{"compound": "MgHgZn2Te4", "space_group": "P3m1", "method": "HSE03", "atomic volume [Å³ per atom]": 31.9}
{"compound": "MgCd2P2", "space_group": "P-3m1", "method": "r²SCAN", "atomic volume [Å³ per atom]": 20.6}
{"compound": "magnesium orthotitanate (Mg2TiO4)", "space_group": "C2/m", "method": "PBEsol+U", "atomic volume [Å³ per atom]": 11.9}
{"compound": "GaBiTe2", "space_group": "C2/m", "method": "MACE-MPA-0 (machine-learned potential)", "atomic volume [Å³ per atom]": 32.2}
{"compound": "MgTiCuPt", "space_group": "F-43m", "method": "GGA-PBEsol", "atomic volume [Å³ per atom]": 14.8}
{"compound": "Mg2NiAu4", "space_group": "I4/mmm", "method": "optB86b-vdW", "atomic volume [Å³ per atom]": 17.4}
{"compound": "Na2TeCl4I2", "space_group": "I4/m", "method": "SevenNet-0+D3(BJ) (machine-learned potential)", "atomic volume [Å³ per atom]": 32.0}
{"compound": "YScBi2O8", "space_group": "P2", "method": "GGA-PBEsol", "atomic volume [Å³ per atom]": 13.0}
{"compound": "CdTlAs3O6", "space_group": "R3", "method": "LDA", "atomic volume [Å³ per atom]": 18.4}
{"compound": "CdAu2F8", "space_group": "C2/m", "experiment": "CdAu2F8 (P4/mcc): volume = 15.55 Å³/atom (diffraction)", "method": "BEEF-vdW", "atomic volume [Å³ per atom]": 16.9}
{"compound": "Al2GaB2P5", "space_group": "Cm", "system": "+3% uniaxial strain along [010]", "method": "r²SCAN", "atomic volume [Å³ per atom]": 16.9}
{"compound": "Ni2AuAg", "space_group": "Fm-3m", "method": "r²SCAN", "atomic volume [Å³ per atom]": 13.8}
{"compound": "GaAl4PAs4", "space_group": "Imm2", "system": "1.5 GPa", "method": "r2SCAN+D3(BJ)-ATM+SOC", "atomic volume [Å³ per atom]": 21.7}
{"compound": "Hg3SSe2", "space_group": "P3m1", "method": "PET-OMat-S (machine-learned potential)", "atomic volume [Å³ per atom]": 29.5}
{"compound": "Zr2PdSb3", "space_group": "P-4m2", "system": "+3% (001) biaxial strain", "method": "PET-OMat-S (machine-learned potential)", "atomic volume [Å³ per atom]": 23.4}
{"compound": "Ag5Cu3", "space_group": "P4/mmm", "system": "+0.75% uniaxial deformation along [110]", "method": "PET-OMat-S (machine-learned potential)", "atomic volume [Å³ per atom]": 15.6}
{"compound": "1T-platinum ditelluride", "experiment": "volume = 24.43 Å³/atom (diffraction)", "method": "rVV10", "atomic volume [Å³ per atom]": 26.6}
{"compound": "Cs3KAuCl3", "space_group": "P4/mmm", "method": "LDA", "atomic volume [Å³ per atom]": 36.9}
{"compound": "ZrPdIn", "space_group": "P63/mmc", "method": "SevenNet-l3i5 (machine-learned potential)", "atomic volume [Å³ per atom]": 19.4}
{"compound": "Cs3Au3P2", "space_group": "R-3m", "method": "GGA-PBEsol", "atomic volume [Å³ per atom]": 30.9}
{"compound": "HfZr2S2Se4", "space_group": "P3m1", "system": "at 1.5 GPa", "method": "rVV10", "atomic volume [Å³ per atom]": 24.0}
{"compound": "CsCl-type VRu", "experiment": "volume = 13.50 Å³/atom (diffraction)", "method": "SevenNet-0 (machine-learned potential)", "atomic volume [Å³ per atom]": 13.7}
{"compound": "MgCdTe2", "space_group": "P-4m2", "method": "vdW-DF-cx", "atomic volume [Å³ per atom]": 34.1}
{"compound": "Cs2ThBr5I", "space_group": "I4mm", "system": "+1.6% uniaxial deformation along [100]", "method": "PBE0", "atomic volume [Å³ per atom]": 44.4}
{"compound": "D019 WIr3", "space_group": "P63/mmc", "experiment": "volume = 14.35 Å³/atom (diffraction)", "method": "BEEF-vdW", "atomic volume [Å³ per atom]": 14.8}
{"compound": "HfZr5N2", "space_group": "C2", "method": "HSE", "atomic volume [Å³ per atom]": 18.0}
{"compound": "Si3Ge2Sn", "space_group": "P3m1", "method": "r²SCAN", "atomic volume [Å³ per atom]": 23.2}
{"compound": "Mg2CdZn2S5", "space_group": "I-4m2", "method": "HSE", "atomic volume [Å³ per atom]": 22.1}
{"compound": "SnPbGe2Si8", "space_group": "P1", "method": "GGA-PBEsol", "remark": "doubtful: it relaxed to a cell whose proportions differ from the given one's by over 8%", "atomic volume [Å³ per atom]": 22.8}
{"compound": "InSbSe3", "space_group": "Cmc21", "method": "r2SCAN+D3(BJ)", "atomic volume [Å³ per atom]": 26.7}
{"compound": "Zn4SSe2Te", "space_group": "I-42m", "method": "PET-MAD-S 1.6+D3(BJ) (machine-learned potential)", "atomic volume [Å³ per atom]": 22.8}
{"compound": "yttrium niobate (YNbO4)", "space_group": "P2/c", "system": "5 GPa", "experiment": "YNbO4 (C2/c) at ambient pressure: volume = 12.22 Å³/atom (diffraction)", "method": "AM05", "atomic volume [Å³ per atom]": 11.7}